Computed values

I1 P1 Zn2 (#160), nanosheet, number of layers: 3 / PBE+D3 (remark: doubtful) / electron affinity: 3.48 eV
Ag2O, (111) film, about 8 Å thick / HSE06@PBE / electron affinity: 4.45 eV
Ga1 In1 Te5 (#82), (100) slab, thickness t = 7.9 Å / HSE06@PBE / electron affinity: 3.84 eV
Mo2 S3 Te1, nanosheet / r2SCAN (remark: doubtful) / electron affinity: 4.59 eV
I2 La1 O2 Y1 (#74), nanosheet, 1 monolayer / r²SCAN+D3(BJ) / electron affinity: 2.56 eV
Ge1 Si2 Sn1 (#160), (11-20) slab, H-terminated 4.1 Å slab / HSE06 / electron affinity: 2.65 eV
tetragonal HfO2, (100) slab, thickness t = 3.6 Å / PBE / electron affinity: 2.17 eV [lab value: HfO2 (phase not stated): electron affinity 2.5 eV]
ZnSO4 (I-4), (100) surface, 5.0 Å film / HSE06@PBE / electron affinity: 3.50 eV
AlBN2, sheet / r²SCAN+D4 / electron affinity: 1.67 eV
rocksalt NaCl, (001) slab, thickness t = 14.0 Å / PBEsol / electron affinity: 1.68 eV [lab value: NaCl (Fm-3m): electron affinity 0.8 eV (published photoelectric threshold minus luminescence-excitation gap)]
Cd1 S2 Zn1 (#156), (11-20) slab, thickness t = 5.9 Å / PBE0@PBE / electron affinity: 3.14 eV
Hf1 O4 Ti1 (#18), (010) slab, thickness t = 5.1 Å / RPBE / electron affinity: 3.64 eV
Cd1 Mg1 S1 Se1 (#156), (11-20) slab, thickness t = 8.3 Å / HSE06@PBE / electron affinity: 3.68 eV
delafossite AgInO2 (#166), (11-20) slab, thickness t = 9.8 Å / r2SCAN / electron affinity: 4.39 eV
alpha-PbF2, (010) slab, thickness t = 3.9 Å / r2SCAN / electron affinity: 2.00 eV
Pb1 Se5 Sn4 (#139), (110) slab, thickness t = 9.0 Å / PBEsol / electron affinity: 3.90 eV
O3 Pb2 (#63), (010) slab, thickness t = 11.1 Å / PBEsol / electron affinity: 4.07 eV
zincblende SnC, (110) slab, H-terminated 7.1 Å slab / r2SCAN / electron affinity: 2.27 eV
Al1 Ga1 P2 (#31), (100) slab, thickness t = 5.8 Å / PBE / electron affinity: 4.43 eV
β-TaNO (#14), (001) slab, thickness t = 10.3 Å / PBE / electron affinity: 5.06 eV
perovskite BaZrS3 (Pnma), (100) surface, 10.8 Å film / PBE / electron affinity: 4.76 eV
Se2 Zr1 (#14), (100) slab, thickness t = 19.2 Å / PBEsol / electron affinity: 5.31 eV [lab value: Se2 Zr1 (P-3m1): electron affinity 5.02 eV ((001) face, photoemission threshold minus known band gap)]
S5 Sc4 Se1, nanosheet / PBE (remark: doubtful) / electron affinity: 5.21 eV
Zn2STe (R3m), (11-20) surface, 8.2 Å film / HSE06@PBE / electron affinity: 3.43 eV
Bi1 Na1 S2 (#166), (11-20) slab, thickness t = 4.0 Å / PBE+D3(BJ) / electron affinity: 2.50 eV
Al2CO (P-6m2), (11-20) surface, 3.5 Å film / r²SCAN+rVV10 / electron affinity: 3.20 eV
Ge1 O4 Si1 (#65), (010) slab, thickness t = 15.3 Å / PBEsol / electron affinity: 5.43 eV
F2 Zn1, (001) thin film, ~8 Å thick / PBEsol / electron affinity: 4.04 eV
Cs2ZrF6 (P-3m1), (10-10) surface, 21.4 Å film / LDA / electron affinity: 0.74 eV
Hf1 Pt2 Se5 Te1 (#8), (010) slab, thickness t = 7.5 Å / r2SCAN / electron affinity: 5.33 eV
chalcopyrite AgGaS2, (110) slab, thickness t = 8.0 Å / HSE06@PBE / electron affinity: 3.91 eV
N3 V1 Zr2 (#164), (10-10) slab, thickness t = 5.4 Å / LDA (remark: doubtful) / electron affinity: 3.53 eV